DFT results

Co2FeSi (Fm-3m), +2.25% biaxial strain in the (001) plane, other dimensions held; PBEsol; magnetic moment per atom: 1.35 μB per atom; vs measured: unstrained Co2FeSi (L2_1 Heusler, Fm-3m): saturation moment per atom 1.492 μB (5 K, SQUID magnetometry)
PdNO2F6 (Cmmm), at 1.5 GPa; PBEsol; magnetic moment per atom: 0.09 μB per atom